First-principles data

2H-GaS | r2SCAN | high-frequency dielectric constant: 5.55 [measured: electronic permittivity 5.3 (hexagonal, along c)]
chalcopyrite GaCuTe₂ | PBE0 | calculated minimum direct band gap: 1.95 eV [measured: band gap 1.23 eV (chalcopyrite)]
Li₂O in Fm3̄m | PET-MAD (a learned potential that was trained on r2SCAN), at its own relaxed structure and not DFT's | cell volume per atom: 8 Å^3/atom [measured: volume 8.19 Å³/atom (diffraction)]
tetradymite-type Sb2Te2Se in R-3m | SCAN | cell volume per atom: 32 Å^3/atom [measured: volume 30.32 Å³/atom (302 K, diffraction)]
CdSc2S4 in Fd-3m | vdW-DF2 | calculated minimum direct band gap: 1.02 eV [measured: optical gap 2.3 eV (spinel, optical absorption)]
GaNb4S8 in F-43m | RPBE | net spin moment: 0.0 μB per atom
ScCl₃ in R3̄ | r2SCAN0 | calculated energy gap: 6.4 eV
Pb₃B₃O₁₀N in Pnma | BEEF-vdW | cell volume per atom: 15 Å^3/atom [measured: volume 13.46 Å³/atom (293 K, diffraction)]
YbKSiS₄ in P2₁ | r2SCANh | spin contribution to the Yb magnetic moment: 0.87 μ_B
Sn₄Ba₈S₁₅ in Pca2₁ | r2SCANh | calculated minimum direct band gap: 3.01 eV [measured: band gap 2.31 eV (orthorhombic)]
α-CsCl in Pm-3m | PBE+D3 | total (electronic + ionic) dielectric constant: 8 [measured: static permittivity 7.2]
half-Heusler SnPdHf | PET-OMATPES (a learned potential that was trained on r2SCAN), at its own relaxed structure and not DFT's | formation energy: -0.8 eV atom⁻¹
BiTeI in P3m1, geometry: r2SCAN-rVV10 | CAM-B3LYP | calculated energy gap: 3.8 eV [measured: band gap 0.36 eV (trigonal polar layered, optical spectroscopy)]
ZnTe | r2SCAN+rVV10, Reuss's bound at 300 K | bulk elastic modulus: 51 GPa [measured: bulk modulus 50.9 GPa]
V₃LiO₈ in P2₁/m | PBEsol, harmonic, on the crystal relaxed again in that | highest Γ-point phonon frequency including LO-TO splitting: 1041 cm⁻¹
Pb2V2O5(SeO3)2 in P-1 | optB88-vdW | cell volume per atom: 14 Å^3/atom [measured: volume 14.04 Å³/atom (293 K, diffraction)]
B2 AlRu in Pm3̄m | vdW-DF3-opt2 | cell volume per atom: 13 Å^3/atom [measured: volume 13.39 Å³/atom (diffraction)]
Nb | r2SCAN | a: 3.302 Å [measured: a = 3.301 Å (cubic)]
Y-SnCsI₃, geometry: r2SCAN-rVV10 | G0W0 from r2SCAN, plus r2SCAN's shift by spin-orbit coupling | calculated minimum direct band gap: 3.28 eV
Be₁₂Ti in I4/mmm | HSE06+D3 | elastic constant C33: 367 GPa | elastic constant C44: 158 GPa | elastic constant C66: 141 GPa
cubic Mg₂Si | OFR2 | G (polycrystalline average): 49.7 GPa | polycrystalline elastic modulus E: 117 GPa | Poisson's ratio of a randomly oriented polycrystal: 0.173 | elastic constant C11: 126 GPa | elastic constant C12: 25.8 GPa | elastic constant C13: 25.8 GPa [measured: shear modulus 47.6 GPa (single crystal, isotropic average of measured single-crystal elastic constants), Young's modulus 110 GPa (resonant ultrasound), Poisson's ratio 0.18, C11 121 GPa, C12 22 GPa (single crystal, 298 K, adiabatic)]
Ca₅P₃O₁₂F in P6₃/m | r2SCAN0 | cell volume per atom: 12 Å^3/atom [measured: volume 12.55 Å³/atom (diffraction)]
AlB2-type MnB2 in P6/mmm | rev-vdW-DF2 | longitudinal velocity of sound: 9.10 km s⁻¹ | transverse sound velocity: 5.47 km s⁻¹ | θD: 905 K [measured: Debye temperature 630 K (calorimetric, low temperature, acoustic modes only convention, low-temperature heat capacity)]
RbScSe₂O₆ in P6₃mc | HSE06 | calculated minimum direct band gap: 6.03 eV [measured: optical gap 4.9 eV (298 K, UV-vis diffuse reflectance)]